Simulation summary

RbUO3 [Pm-3m]; r2SCAN; mean atomic volume: 16.2 A^3/atom [expt.: volume 16.15 Å³/atom (diffraction)]
LiLa2NbO6 [R3]; HSE06; mean atomic volume: 12.7 A^3/atom
tetragonal Y2Pt4ZnGa3 [P-4m2], [110] axis strained uniaxially by -2.4%; r2SCAN; mean atomic volume: 18.1 A^3/atom
SnGe3Se3Te [Amm2], -1% biaxial strain in the (100) plane; HSE06; mean atomic volume: 24.6 A^3/atom
cubic SrPtPb [P2_13]; PET-OMAD-S (machine-learned potential); mean atomic volume: 29.4 A^3/atom
trigonal RbNiO6I [P312]; HSE06; mean atomic volume: 15.2 A^3/atom
triclinic W2Rh2CoAl5 [P1], ordered variant in Cm; PET-OMat-S (machine-learned potential); mean atomic volume: 14.1 A^3/atom
V5Ge [Cmmm], -0.75% biaxial strain in the (100) plane; PBEsol; mean atomic volume: 13.0 A^3/atom